Within DFT-PBEsol, Cd₃F₂Br₄ [I4/mmm] ((001) in-plane biaxial strain of +2.4%, no out-of-plane cell relaxation) is found to have a one-third of the trace of the high-frequency dielectric tensor of 3.331.
Within DFT-PBEsol, hexagonal CdS (biaxial ε∥ = +1%, (0001) plane) (remark: doubtful) is found to have a one-third of the trace of the high-frequency dielectric tensor of 6.291 and a polarization-averaged long-wavelength refractive index of 2.508. In experiments on unstrained CdS (hexagonal, 6mm, P63mc), the refractive index is 2.48 (at 630 nm, uniaxial). In experiments on unstrained CdS (wurtzite, P63mc), the electronic permittivity is 5.31.
TiSiC₂ [P6₃mc] (+3% [0001] uniaxial strain, lateral dimensions fixed) was studied in DFT-PBE (remark: doubtful), where its one-third of the trace of the high-frequency dielectric tensor equals 13.04 and its polarization-averaged long-wavelength refractive index equals 3.612.
Within DFT (r2SCAN), CaF₂ [Pmc2₁] is found to have a one-third of the trace of the high-frequency dielectric tensor of 2.182 and a polarization-averaged long-wavelength refractive index of 1.477. Measurements on CaF2 (Fm-3m) find a refractive index of 1.41 (3-5 um infrared band). Measurements on CaF2 (fluorite, Fm-3m) find an electronic permittivity of 2.05 (300 K, FT-IR reflectivity and transmittance with Lorentz fit).
Within DFT-PBEsol, HgAs₂O₆ [P3̄1m] (biaxial ε∥ = +2.25%, (0001) plane) (remark: doubtful) is found to have a one-third of the trace of the high-frequency dielectric tensor of 5.399 and a polarization-averaged long-wavelength refractive index of 2.324.
Within DFT-PBEsol, NbAlO₄ [P4̄m2] is found to have a one-third of the trace of the high-frequency dielectric tensor of 6.128, a polarization-averaged long-wavelength refractive index of 2.475 and a birefringence n∥ − n⊥ relative to the optic axis of -0.376.
Within PBE+D3(BJ), Janus SnSSe [P3m1] (biaxial ε∥ = +1.2%, (0001) plane) (remark: doubtful) is found to have a one-third of the trace of the high-frequency dielectric tensor of 10.64.
Within DFT-PBEsol, orthorhombic perovskite TiBaO₃ (biaxial ε∥ = -4.5%, (010) plane) is found to have a one-third of the trace of the high-frequency dielectric tensor of 5.858 and a polarization-averaged long-wavelength refractive index of 2.420. Experimentally, unstrained TiBaO3 (P4mm) has an electronic permittivity of 5.8 (square of refractive index). Experimentally, unstrained TiBaO3 (orthorhombic, Amm2) has a refractive index of 2.395 (at 589 nm, least principal value).
Within DFT-PBE, MgO [Fm-3m] is found to have a one-third of the trace of the high-frequency dielectric tensor of 3.212. In experiments on MgO (Fm-3m), the electronic permittivity is 3 (square of refractive index).
Sn₂LaKO₆ [Pmm2] was studied in DFT-PBE, where its one-third of the trace of the high-frequency dielectric tensor equals 4.732, its polarization-averaged long-wavelength refractive index equals 2.175 and its lowest zone-center optical phonon frequency (negative if imaginary) equals 14.59 cm-1.
Al₂InP₂As [P3m1] was studied in DFT-PBE (remark: doubtful), where its one-third of the trace of the high-frequency dielectric tensor equals 9.824 and its polarization-averaged long-wavelength refractive index equals 3.134.
Within DFT-PBEsol, CuK₅Sb₂ [R3̄m] (biaxial ε∥ = -2.4%, (0001) plane) (remark: doubtful) is found to have a one-third of the trace of the high-frequency dielectric tensor of 6.627 and a polarization-averaged long-wavelength refractive index of 2.574.
Cs₂SiF₆ [Fm3̄m] was studied in BLYP, where its one-third of the trace of the high-frequency dielectric tensor equals 2.024, its polarization-averaged long-wavelength refractive index equals 1.423 and its birefringence n∥ − n⊥ relative to the optic axis equals 0.000. Experimentally, it has a refractive index of 1.38 (at 589.3 nm).
Within DFT (r2SCAN), Al₂GaN₃ [Cmc2₁] (biaxial ε∥ = -2.4%, (001) plane) is found to have a one-third of the trace of the high-frequency dielectric tensor of 4.515.
Within PBEsol+D3(BJ), ZrO2 [Pca21] (+3% biaxial strain in the (100) plane) is found to have a one-third of the trace of the high-frequency dielectric tensor of 5.596 and a polarization-averaged long-wavelength refractive index of 2.366. As measured, unstrained ZrO2 (cubic, Fm-3m) has a refractive index of 2.2536 (at 361.051 nm, 298 K, yttria-stabilised cubic zirconia). As measured, unstrained ZrO2 (phase not stated) has an electronic permittivity of 4.8 (refractive index squared).
zinc-blende BP [F-43m] was studied in DFT (LDA), where its one-third of the trace of the high-frequency dielectric tensor equals 9.203, its polarization-averaged long-wavelength refractive index equals 3.034 and its birefringence n∥ − n⊥ relative to the optic axis equals 0.000. Experiment gives it an electronic permittivity of 8.6 (zincblende) and a refractive index of 2.98 (single crystal, Brewster angle at 778 nm).
Within DFT-PBEsol, chalcopyrite ZnSiAs₂ (remark: doubtful) is found to have a one-third of the trace of the high-frequency dielectric tensor of 13.05 and a polarization-averaged long-wavelength refractive index of 3.613. As measured, it has an electronic permittivity of 10.308 (in the basal plane) and a refractive index of 3.19 (chalcopyrite, at 10600 nm).
Within DFT (LDA), cubic BaF₂ [Fm3̄m] (+1.6% [111] uniaxial strain, lateral dimensions fixed) is found to have a one-third of the trace of the high-frequency dielectric tensor of 2.358. Measurements on unstrained BaF2 (Fm-3m) find an electronic permittivity of 2.1.
Within PBE+D3(BJ), AgLiF₂ [R3̄m] is found to have a one-third of the trace of the high-frequency dielectric tensor of 3.779, a polarization-averaged long-wavelength refractive index of 1.944 and a birefringence n∥ − n⊥ relative to the optic axis of -0.250.
Within PBE+D3(BJ), 2H beta-GaSe (biaxial ε∥ = +1%, (0001) plane) (remark: doubtful) is found to have a one-third of the trace of the high-frequency dielectric tensor of 8.129 and a polarization-averaged long-wavelength refractive index of 2.851. In the lab, unstrained GaSe (hexagonal, P63/mmc) shows an electronic permittivity of 5.76 (along c). In the lab, unstrained GaSe (phase not stated) shows a refractive index of 3 (at 514 nm).
Within DFT (LDA), Ba₃BPO₃ [P6₃/mmc] (biaxial ε∥ = -1%, (0001) plane) is found to have a one-third of the trace of the high-frequency dielectric tensor of 5.319 and a polarization-averaged long-wavelength refractive index of 2.306.
Within r²SCAN+D3(BJ)-ATM, AlInSc₂O₆ [R3] (at 2 GPa) is found to have a one-third of the trace of the high-frequency dielectric tensor of 4.086, a polarization-averaged long-wavelength refractive index of 2.021 and a birefringence n∥ − n⊥ relative to the optic axis of -0.055.
Within r²SCAN+D3(BJ)-ATM, HfNF [F-43m] (-2.4% uniaxial strain along [111]) is found to have a one-third of the trace of the high-frequency dielectric tensor of 5.609.
Within DFT (LDA), BaSe₂ [I4/mmm] (remark: doubtful) is found to have a one-third of the trace of the high-frequency dielectric tensor of 6.578 and a polarization-averaged long-wavelength refractive index of 2.565.